Formula & Space group & System & experiment & Method & Remark & Result \\
\hline
monoclinic Mg2Ge2PBi3 & C2 & [001]–[010] shear strain: +2.25% & - & hybrid DFT (HSE06) & doubtful: the gap is so narrow that the bands may be crossed or inverted & calculated minimum direct band gap 0.178 eV \\
tetragonal NaAgPo & P4/nmm & - & - & hybrid DFT (HSE06) & - & calculated minimum direct band gap 0.265 eV \\
MgY2SiN4 & I-42m & - & - & HISS & - & calculated minimum direct band gap 3.924 eV \\
monoclinic SiGeO4 & Cc & - & - & DFT-PBEsol & - & calculated minimum direct band gap 4.637 eV \\
rhombohedral Bi2Se2Te & R3m & - & Bi2Se2Te (alloy, R-3m): band gap = 0.25 eV (ARPES at 10-80 K) & HSE06+D3(BJ) & - & calculated minimum direct band gap 0.492 eV; E − E(R-3m) -41.47 meV/atom \\
Hf2ZrTiSe8 & C2/m & - & - & BEEF-vdW & doubtful: the gap is so narrow that the bands may be crossed or inverted & calculated minimum direct band gap 0.131 eV \\
rhombohedral Al5P3AsSb & R3m & - & - & GW (G₀W₀@r2SCAN) & - & calculated minimum direct band gap 1.815 eV \\
triclinic Al2Ti4O11 & P-1 & - & - & HSE06+D3(BJ) & - & calculated minimum direct band gap 4.377 eV; direction-averaged hole mass m_h (harmonic mean) 3.839 m₀; polycrystalline shear modulus in the Voigt-Reuss-Hill approximation 28.69 GPa; E_Hill 70.88 GPa; Poisson's ratio (Hill) 0.235 \\
SiGe9 & I-4m2 & - & - & AM05 & - & calculated minimum direct band gap 0.279 eV \\
rhombohedral Na2GeTeO6 & R-3 & at the lattice parameters of Na2TiTeO6 & - & WC & - & calculated minimum direct band gap 0.806 eV \\
tetragonal BaPbO3 & I4/mcm & +2% biaxial strain in the (100) plane & - & PBE0 & doubtful & calculated minimum direct band gap 1.128 eV \\
monoclinic K2Li4LaAcAs4 & C2/m & - & - & LAK & - & calculated minimum direct band gap 1.507 eV \\
tetragonal Mg3Zn2Te5 & I-4m2 & uniaxial [001] strain of +2.25% & - & DFT-PBEsol & - & calculated minimum direct band gap 1.617 eV \\
monoclinic AsSb3Se3Te3 & Pm & - & - & DFT (LDA) & doubtful: the gap is so narrow that the bands may be crossed or inverted & calculated minimum direct band gap 0.131 eV \\
trigonal Bi2O2S & P-3m1 & - & - & LAK & - & calculated minimum direct band gap 2.524 eV \\
rhombohedral KAg2YCl6 & R-3 & at the lattice parameters of KAg2BiCl6 & - & hybrid DFT (HSE06) & - & calculated minimum direct band gap 4.747 eV \\
orthorhombic TiO2 & Pna21 & uniaxial [010] strain of -1% & unstrained TiO2 (anatase, I41/amd): smallest direct gap = 3.98 eV (experiment quoted from earlier work) & HISS & - & calculated minimum direct band gap 5.760 eV \\
orthorhombic LiHSe & Amm2 & - & - & AK13 & - & calculated minimum direct band gap 3.811 eV \\
orthorhombic PbCd2Te3 & Imm2 & - & - & N12 & - & calculated minimum direct band gap 1.510 eV \\
monoclinic AgSbS & C2/m & - & - & hybrid DFT (HSE06) & - & calculated minimum direct band gap 0.678 eV \\
rhombohedral In3Ga5P2As6 & R3m & - & - & hybrid DFT (HSE06) & - & calculated minimum direct band gap 0.652 eV; direction-averaged hole mass m_h (harmonic mean) 0.161 m₀ \\
rhombohedral NaLuPoTe & R-3m & - & - & r2SCAN+SOC & - & calculated minimum direct band gap 1.724 eV \\
HfPtS2Se2 & C2/m & - & - & r2SCAN+rVV10 & - & calculated minimum direct band gap 0.714 eV \\
trigonal InGeS3 & P-31m & - & - & GW (G₀W₀@HSE06) & - & calculated minimum direct band gap 3.064 eV \\